Computed values

Compound, Space group, Theory, Result, lab value
tetragonal Fe₂BaSe₄, I4/m, r²SCAN, largest atomic moment 3.27 μB; magnetisation 0.00 T; lead of parallel spins over the best other order -504 meV per magnetic atom, "ordered moment = 2.09 μB (for Fe, at 2 K, by neutron diffraction, on a powder)"
orthorhombic Hg₃Tl₂Ge₂Se₈, P222, r²SCAN+rVV10, magnetic moment 0.00 μB per atom, -